DFT results

Formula & Symmetry & Case & Method & Remark & Result & measured \\
\hline
Fe2Rh3Pt2Ni & Pmm2 & - & MACE-MPA-0 (machine-learned potential) & without LO-TO splitting & highest-frequency Γ mode without LO–TO splitting 239 cm^-1 & - \\
Hg2Ge2PAs3 & C2 & +1% biaxial strain in the (001) plane, other dimensions held & DFT (r2SCAN) & - & strain energy 2.114 meV/atom; average in-plane normal stress (+ tensile, − compressive) 1.458 GPa & - \\
Te (tellurium) & Pm$\bar{3}$m, cubic & - & vdW-DF2 & - & K$_0$ 38 GPa & Te (P3121): bulk modulus = 23 GPa (298 K, isothermal) \\
CeLu2In3 & P4/mmm & - & DFT (PBEsol) & - & net spin moment 0.2 μB/atom & - \\
fluorite-type PtSn$_2$ & - & (111) in-plane biaxial strain of +0.75% & HISS+SOC & - & cell volume per atom 22 Å³ per atom & unstrained PtSn2 (Fm-3m): volume = 22.25 Å³/atom (diffraction) \\
C$_5$H$_7$N$_{11}$O$_6$ & P$\bar{1}$, triclinic & at 1 gigapascals & DD-r2SCANH & - & calculated band gap 4.4 eV & - \\
V$_4$CrMn & P4/mmm, tetragonal & +2.4% (100) biaxial strain, out-of-plane dimension fixed & DFT (r2SCAN) & doubtful & strain energy 22.02 meV/atom & - \\
Zn$_2$HgSe$_3$ & P1, triclinic & constrained to the Zn$_2$HgS$_3$ lattice & DFT (PBEsol) & - & hole conductivity effective mass (directional harmonic mean) 0.391 m_0 & - \\
WTe$_2$ (tungsten telluride) & P6$_3$mc, hexagonal & constrained to the PtTe$_2$ lattice & hybrid DFT (HSE06) & - & calculated band gap 0.0 eV & WTe2 (6-layer polytype, Pmn21): band gap = 0.03 eV (film, doped, 2 layers, 10 K, ARPES) \\
TiGaBr$_6$ & R$\bar{3}$, rhombohedral & - & r2SCAN+D3(BJ) & - & cell volume per atom 26 Å³ per atom & - \\
Y$_2$MnRu$_2$ & Immm, orthorhombic & - & PBEsol+DMFT & - & largest long-lived d-shell local moment in the paramagnetic state 3.545 μ_B; maximum short-time (τ = 0) d-shell moment 3.715 μ_B & - \\
BaCaSi$_4$ & P6/mmm, hexagonal & - & rSCAN & - & near-Fermi-level density of states (DOS, window half-width ≈ 0.4 eV) 0.476 states/eV per atom & - \\
KH$_2$PO$_3$Te & Cm, monoclinic & - & DFT (r2SCAN) & doubtful & hole conductivity effective mass (directional harmonic mean) 1.730 m_0 & - \\
C$_8$H$_{16}$N$_2$O$_8$S$_2$ & P$\bar{1}$, triclinic & at 4.5 gigapascals & rVV10 & - & electron band mass 3.70 m_0 & - \\
MnPt$_6$Ni & P4/mmm, tetragonal & - & HISS & - & calculated band gap 0.0 eV & - \\
ZrCuAl & P-62m & - & DFT (r2SCAN) & - & calculated band gap 0.0 eV & - \\
Sr2NiPtO6 & P-3m1 & - & DFT (PBEsol) & - & calculated lowest direct band-gap energy E$_{dir}$ 1.021 eV & - \\
WRu$_2$Pt & Amm2, orthorhombic & - & BEEF-vdW & - & calculated band gap 0.0 eV & - \\
MnF$_3$ (manganese trifluoride) & Pm$\bar{3}$m, cubic & - & DFT (r2SCAN) & - & net spin moment 1.0 μB/atom & - \\
ZnAsP & I2$_1$2$_1$2$_1$, orthorhombic & - & DFT (r2SCAN) & - & cell volume per atom 20 Å³ per atom & - \\
NiCuAl$_2$ & Imm2, orthorhombic & (001) in-plane biaxial strain of +2% & DFT (r2SCAN) & - & cell volume per atom 13 Å³ per atom & - \\
BeMg2SeTe2 & Imm2 & - & DFT (PBEsol) & - & cell volume per atom 27 Å³ per atom & - \\
CoFe3PtNi & Pm & - & DFT (PBEsol) & - & cell volume per atom 12 Å³ per atom & - \\
Ca$_2$Pd$_3$AgSn$_4$ & P$\bar{4}$m2, tetragonal & constrained to the Ca$_2$Pd$_3$AgGa$_4$ lattice & TM & doubtful: the k-mesh, or the interpolation on it, may be too coarse & near-Fermi-level density of states (DOS, window half-width ≈ 0.2 eV) 0.430 states/eV per atom & - \\